DFT results

| formula | symmetry | functional | shear modulus μ [GPa] | Young's modulus (Y) [GPa] | observed |
|---|---|---|---|---|---|
| NaVO2 | R-3m | r²SCAN+U | 83 | 205 | - |
| ScFe4Al8 | I4/mmm | r²SCAN | 90 | 218 | - |
| Dy₅AuTl₄ | P4/mmm, no. 123 | PBEsol | 28 | 74 | - |
| perovskite SrVO₃ | - | r²SCAN+U | 103 | 263 | shear modulus = 90 GPa, Young's modulus = 224 GPa |
| Sr₃Fe₂MoO₉ | P2₁/c, no. 14 | r²SCAN+U | 84 | 213 | - |
| CuMgVO₄ | Cmcm, no. 63 | r²SCAN+U | 54 | 143 | - |
| A15 Ti₃Hg | - | r²SCAN | 77 | 191 | - |
| Sr₂Sn₃O₈ | P6₃mc, no. 186 | r²SCAN | 30 | 82 | - |
| ZnBeSe₂ | I-42d, no. 122 | r²SCAN | 41 | 104 | - |
| monoclinic Nd₄Al₂O₉ | - | r²SCAN+rVV10 | 62 | 161 | - |
| CeThN₂ | R-3m, no. 166 | r²SCAN | 84 | 210 | - |
| iron trigallide | P4₂/mnm, no. 136 | r²SCAN | 75 | 186 | - |
| Heusler Pd₂MnAl | - | r²SCAN | 42 | 115 | - |
| Ag2HgGeTe2S2 | C2 | r²SCAN | 14 | 39 | - |
| SnGeO4 | I-4 | r²SCAN | 10 | 26 | - |
| Ti₂V(PO₄)₃ | R3c, no. 161 | r²SCAN+U | 65 | 169 | - |